Calculated properties

Compound, Symmetry, System, Theory, Remark, Atomic volume [Å3/atom], experiment
tetragonal TlInTe2, I4/mcm, -, DFT-r2SCAN, -, 34.1, volume = 32.28 Å³/atom (diffraction)
Pb2SnZn2Te5, #160, -, DFT-PBEsol, -, 28.3, -
K2HgSnSe4, #121, -, DFT-r2SCAN, -, 29.1, volume = 28.27 Å³/atom (diffraction)
In2CO, #166, +1.6% equibiaxial strain in (0001), DFT-PBEsol, -, 15.0, -
ZnInPSe, #160, -, MACE-MPA-0+D3(BJ) (machine-learned potential), -, 24.3, -
Ta2MoGe2Si4, #5, -, DFT-r2SCAN, -, 14.6, -
Sr2CdZnO2S2, #156, -, r²SCAN+rVV10, -, 20.1, -
HfPt2P2, #164, -, DFT-r2SCAN, -, 16.8, -
Ga4Al3As7, #5, "C2 ordered phase, 62% dissimilar pairs", DFT-PBEsol, -, 23.0, -
Ti4CoNi3, Cm, Cm order with 50% unlike pairs, PET-OMat-S (machine-learned potential), -, 13.6, -
C8H8N4O2, #14, -, rVV10, -, 8.8, "volume = 8.95 Å³/atom (100 K, diffraction)"
Zr2Co3Ni, #166, -0.75% equibiaxial strain in (10-10), DFT-r2SCAN, -, 13.3, -
SbF3, #40, -, rev-vdW-DF2, doubtful, 15.9, volume = 16.76 Å³/atom (diffraction)
t-Se, -, +3% strain applied along the [11-20] axis, vdW-DF2, -, 31.6, unstrained Se (P3121): volume = 27.26 Å³/atom (diffraction)
Cd3HgS4, R3m, +3% biaxial strain in the (11-20) plane, DFT-r2SCAN, -, 26.4, -
HfSi3C4, #38, "Imm2 ordered phase, 42% dissimilar pairs", DFT-PBEsol, -, 11.7, -
C18H14N2O2Se2, #14, -, rVV10, -, 10.0, -
A15 Mo3Pt, -, at a pressure of 20 GPa, DFT (LDA), -, 14.1, Mo3Pt (Pm-3n) at ambient pressure: volume = 15.50 Å³/atom (diffraction)
Co2AgPd, #11, -, DFT-PBEsol, -, 13.2, -
CoPtPdSi3, #99, at a pressure of 20 GPa, PET-OMat-S (machine-learned potential), -, 12.0, -
paraelectric LiNbO3, R-3c, -, r²SCAN+SOC, -, 10.6, volume = 10.29 Å³/atom (diffraction)
stannite Cu2ZnSiTe4, -, +0.8% equibiaxial strain in (001), DFT-PBEsol, -, 26.1, -
CsClF6, #148, -, PBEsol+D3, -, 16.6, -
Li5AsO5, C2/m, -, MACE-MPA-0 (machine-learned potential), -, 9.2, -
Hf4Ru3Zn, P4/mmm, -, DFT-PBEsol, -, 16.7, -
ZrNbMn4, F-43m, spins parallel, DFT-r2SCAN, doubtful, 14.3, -
Na3TaF8, #15, at a pressure of 4 GPa, DFT-PBEsol, -, 11.5, "Na3TaF8 (C2/c) at ambient pressure: volume = 12.28 Å³/atom (153 K, diffraction)"
Zr4FeNiSb2, Pm, -, DFT-PBEsol, -, 19.3, -
CoFe7, #225, -, SevenNet-0 (machine-learned potential), -, 11.6, -
NbW2Se4Te2, #156, -, r²SCAN+rVV10, -, 23.3, -
NaSnSb, #186, -, DFT-r2SCAN, -, 31.8, -
Al6P4SbAs, #21, -, vdW-DF-C09, -, 22.6, -